DFT results

Q: What does DFT (LDA) give for YNi4B in P6/mmm?
A: The average DOS within approximately ±0.4 eV of the Fermi level is 0.589 states/eV per atom.

Q: What does EV93 give for tetragonal Sr2MnGe2OS6 in P-421m (ferromagnetic (100) planes stacked antiferromagnetically)?
A: The calculated minimum direct band gap is 2.082 eV.
When Sr2MnGe2OS6 (tetragonal, P-421m) is measured, the band gap is 3.2 eV.

Q: What does evGW0@r2SCAN give for monoclinic Bi2Si2O7 in C2/m?
A: The calculated band gap E_g is 4.02 eV.

Task: estimate the r2SCAN+rVV10 result for trigonal AgNi3Cu2 in P-3m1 (in the CoNi3Cu2 lattice).
Answer: net spin moment 0.20 μB per atom

Q: What does MS0 give for hexagonal VNi3Si2 in P-6m2?
A: The V/N is 11.4 Å3/atom.

Task: estimate the DFT (PBEsol) result for hexagonal CaZnSSe in P63mc.
Answer: CBM effective mass 0.15 mₑ

Q: What does DFT (LDA) give for tetragonal CaSi2 in I41/amd?
A: The V/N is 19.4 Å3/atom.
When CaSi2 (P-3m1) is measured, the volume is 22.25 Å³/atom (diffraction).

Q: What does DFT (PBEsol) give for Mn3N2 in I4/mmm (-3% uniaxial strain along [001]) (remark: not the ground state)?
A: The net spin moment is 1.38 μB per atom.